DFT results

crystal & symmetry & functional & calculated band gap E$_g$ [eV] & measured \\
\hline
Ba2ZrSnO6 & P4/mmm & LDA & 2.3 & BaZr0.5Sn0.5O3 (alloy, Pm-3m): band gap 4.2 eV (UV-vis diffuse reflectance at room temperature) \\